First-principles data

Ca(SeCN)2 (C2/c) by HSE06 hybrid DFT -> calculated E_g 4.08 eV
herzenbergite (tin monosulfide), start: HSE06 by G0W0@HSE06 with spin-orbit coupling -> calculated E_g 1.41 eV [experiment: band gap = 1.06 eV (single crystal, XPS and inverse photoemission)]
SmOF (R-3m) by GW (G0W0@r2SCAN) (remark: 4f levels left out) -> calculated E_g 7.20 eV
Mg7Al22O40 (Cm) by HSE06 hybrid DFT -> calculated E_g 5.65 eV
Ba4Hf3O10 (I4/mmm) by DD-r2SCANH with spin-orbit coupling -> calculated E_g 6.17 eV
Ba3NbAs3O (Pnma) by HSE06 hybrid DFT -> calculated E_g 1.60 eV
UO3 (Pm-3m) by HSE06 hybrid DFT -> calculated E_g 3.24 eV [experiment: band gap = 2.17 eV (experimental value quoted from Idriss)]
C6O3N6 (P21) by HSE06 hybrid DFT -> calculated E_g 3.75 eV
CuAu-ordered InAlAs2 (P-4m2) by DD-RSH-CAM with spin-orbit coupling -> calculated E_g 1.56 eV
NiSn7Ge16O48 (C2) by HSEsol -> calculated E_g 2.73 eV
Mg32Se31 (Pm-3m), nonmagnetic calculation by r2SCAN+rVV10 -> calculated E_g 1.15 eV
Bi4O4Te3 (Amm2) by r2SCAN meta-GGA -> calculated E_g 0.00 eV
Cu2InGaS4 (I-42m) by DD-r2SCANH with spin-orbit coupling -> calculated E_g 1.42 eV
Ca3Sn2O7 (Cmc21) by DD-r2SCANH with spin-orbit coupling -> calculated E_g 5.80 eV
Sn3O4 (P42/mbc) by HSE06 hybrid DFT -> calculated E_g 2.36 eV [experiment: Sn3O4 (phase not stated): optical gap = 2.62 eV (hydrothermally grown microspheres)]
alpha-tin monoxide (P4/nmm) by HSE06 hybrid DFT -> calculated E_g 0.27 eV [experiment: band gap = 0.7 eV]
Hf15TiO32 (Cm) by HSE06 hybrid DFT -> calculated E_g 4.22 eV
YGaS3 (Ama2) by HSE06 hybrid DFT -> calculated E_g 2.84 eV
KZnAsO4 (I-4) by r2SCAN+rVV10 -> calculated E_g 3.86 eV
Al5Se8 (F-43m) by r2SCAN+rVV10 -> calculated E_g 0.00 eV
CaPr2Te4 (P2/m) by HSE06 hybrid DFT (remark: 4f levels left out) -> calculated E_g 1.07 eV
Ti3NiAl2N (Fd-3m) by r2SCAN meta-GGA -> calculated E_g 0.00 eV
MgRhBi2 (P-3m1) by r2SCAN meta-GGA -> calculated E_g 0.00 eV
Sc3Te2S2 (C2/m) by r2SCAN+rVV10 -> calculated E_g 0.00 eV
HoAsO4 (I41/amd) by HSE06 hybrid DFT (remark: 4f levels left out) -> calculated E_g 6.07 eV
ThCuPO (P4/nmm) by r2SCAN+rVV10 -> calculated E_g 0.00 eV
PbMgO3 (R-3) by HSE06 hybrid DFT -> calculated E_g 2.54 eV
Mn2RhTe6 (P21/c) by r2SCAN meta-GGA -> calculated E_g 0.00 eV
FeTiTaO6 (P42nm) by HSE06 hybrid DFT -> calculated E_g 3.46 eV
AlGeSe (R-3m) by r2SCAN+rVV10 -> calculated E_g 1.08 eV
Ga2BiP (I-42d), start: HSE06 by GW (G0W0@HSE06) -> calculated E_g 0.65 eV
Ta4Nb8O28BrF3 (Cmmm) by HSE06 hybrid DFT -> calculated E_g 3.22 eV